At the PET-OMAD-S (machine-learned potential) level, Li2ZnGe (space group F-43m, #216) (remark: without LO-TO splitting) shows a highest optical phonon frequency at Γ of 374 1/cm.
Experimentally, AlAs (F-43m) has a highest zone-centre phonon of 363 cm⁻¹ (zinc blende, Raman). According to PET-OMAD-S (machine-learned potential), AlAs (remark: without LO-TO splitting) has a highest optical phonon frequency at Γ of 350 1/cm.
According to DFT-PBEsol, Pt2Al3 (space group P-3m1, #164) (remark: without LO-TO splitting) has a highest optical phonon frequency at Γ of 359 1/cm.
According to DFT-PBEsol, Zr3CN (space group R3m, #160) (remark: without LO-TO splitting) has a highest optical phonon frequency at Γ of 563 1/cm.
When unstrained NbC (Fm-3m) is measured, the zone-centre TO phonon is 17 THz (zone-centre optical mode, TO and LO not distinguished). At the PET-OMAD-S (machine-learned potential) level, rock-salt NbC (space group Fm-3m) (-1.2% uniaxial strain along [110]) (remark: without LO-TO splitting) shows a highest optical phonon frequency at Γ of 530 1/cm.
According to DFT-PBEsol, cubic CsK2Sb (under an applied pressure of 3 GPa) (remark: without LO-TO splitting) has a highest optical phonon frequency at Γ of 133 1/cm.
According to DFT-PBEsol, ZrNbCN (space group P3m1, #156) (remark: without LO-TO splitting) has a highest optical phonon frequency at Γ of 710 1/cm.
At the DFT (r2SCAN) level, Ru2Ge3 (space group I4/mmm, #139) (remark: without LO-TO splitting) shows a highest optical phonon frequency at Γ of 250 1/cm.
At the vdW-DF level, ZnSiN2 (space group R3m, #160) (remark: without LO-TO splitting) shows a highest optical phonon frequency at Γ of 968 1/cm.
At the DFT (r2SCAN) level, TiMoC (space group I41md, #109) (remark: without LO-TO splitting) shows a highest optical phonon frequency at Γ of 697 1/cm.
At the DFT-PBEsol level, antifluorite Rb2S (ε_biax = +1.2% in the (110) plane) (remark: without LO-TO splitting) shows a highest optical phonon frequency at Γ of 147 1/cm.
According to DFT-PBEsol, KSnP (space group P63mc, #186) (using the KSnAs cell parameters) (remark: without LO-TO splitting) has a highest optical phonon frequency at Γ of 288 1/cm.
At the DFT-PBEsol level, TlSbTe2 (space group R-3m) (remark: without LO-TO splitting) shows a highest optical phonon frequency at Γ of 134 1/cm.
At the GFN1-xTB (tight binding) level, Sn2GeSi (space group P-4m2, #115) (remark: without LO-TO splitting) shows a highest optical phonon frequency at Γ of 339 1/cm.
At the DFT-PBEsol level, BaZn2Si2 (space group I4/mmm, #139) (remark: without LO-TO splitting) shows a highest optical phonon frequency at Γ of 385 1/cm.
Measurements on SiC (3-layer polytype, F-43m) find a highest zone-centre phonon of 795 cm⁻¹ (Raman). At the DFT-PBEsol level, SiC (space group P-6m2, #187) (remark: without LO-TO splitting) shows a highest optical phonon frequency at Γ of 887 1/cm.
When BaO (Fm-3m) is measured, the highest zone-centre phonon is 146 cm⁻¹ (infrared TO mode). At the DFT (LDA) level, rocksalt BaO (remark: without LO-TO splitting) shows a highest optical phonon frequency at Γ of 107 1/cm.
At the PET-OMAD-S (machine-learned potential) level, CsCl-type LaCd (space group Pm-3m) (at 2 GPa) (remark: without LO-TO splitting) shows a highest optical phonon frequency at Γ of 108 1/cm.
Experimentally, unstrained BN (hexagonal, AA' stacking, P63/mmc) has a highest zone-centre phonon of 1367 cm⁻¹ (infrared spectroscopy). At the PET-OMat-S (machine-learned potential) level, w-BN (ε_biax = -1% in the (10-10) plane) (remark: without LO-TO splitting) shows a highest optical phonon frequency at Γ of 1125 1/cm.
At the DFT-PBEsol level, AuCu I (ε_biax = +1.5% in the (001) plane) (remark: without LO-TO splitting) shows a highest optical phonon frequency at Γ of 201 1/cm.
Measurements on LiNbO3 (R-3) at ambient pressure find a highest zone-centre phonon of 738 cm⁻¹ (powder, Raman scattering). According to DFT-PBEsol, ferroelectric LiNbO3 (space group R3c, #161) (under an applied pressure of 4 GPa) (remark: without LO-TO splitting) has a highest optical phonon frequency at Γ of 889 1/cm.
According to DFT (r2SCAN), Hf2ZrTaN4 (space group I-4m2, #119) (remark: without LO-TO splitting) has a highest optical phonon frequency at Γ of 556 1/cm.
At the DFT-PBEsol level, LaZn (space group Pm-3m, #221) (ε_biax = -1.5% in the (110) plane) (remark: without LO-TO splitting) shows a highest optical phonon frequency at Γ of 134 1/cm.
According to BLYP, PbZnS2 (space group P-4m2) (remark: without LO-TO splitting) has a highest optical phonon frequency at Γ of 256 1/cm.
When unstrained Mg2Si (Fm-3m) is measured, the highest zone-centre phonon is 267 cm⁻¹ (at 300 K). At the DFT-PBEsol level, Mg2Si (space group Fm-3m) (-1% biaxial strain in the (110) plane) (remark: without LO-TO splitting) shows a highest optical phonon frequency at Γ of 297 1/cm.
At the DFT-PBEsol level, Zn2STe (space group P3m1) (at 2 GPa) (remark: without LO-TO splitting) shows a highest optical phonon frequency at Γ of 311 1/cm.
At the DFT-PBEsol level, GaAl3N2As2 (space group P-4m2) (remark: without LO-TO splitting) shows a highest optical phonon frequency at Γ of 540 1/cm.
When LiI (Fm-3m) is measured, the highest zone-centre phonon is 144 cm⁻¹ (film, far-infrared transmission). According to DFT-PBEsol, hexagonal LiI (sheared by +4.5% between the [11-20] and [0001] axes) (remark: without LO-TO splitting) has a highest optical phonon frequency at Γ of 309 1/cm.
According to DFT-PBEsol, InAlN2 (space group P3m1) (remark: without LO-TO splitting) has a highest optical phonon frequency at Γ of 707 1/cm.
According to DFT-PBE, rocksalt YS (remark: without LO-TO splitting) has a highest optical phonon frequency at Γ of 282 1/cm.
According to DFT-PBEsol, RhO2 (space group P42/mnm) (remark: without LO-TO splitting) has a highest optical phonon frequency at Γ of 738 1/cm.
According to DFT-PBEsol, AlB2-type YB2 (ε_biax = +0.75% in the (10-10) plane) (remark: without LO-TO splitting) has a highest optical phonon frequency at Γ of 631 1/cm.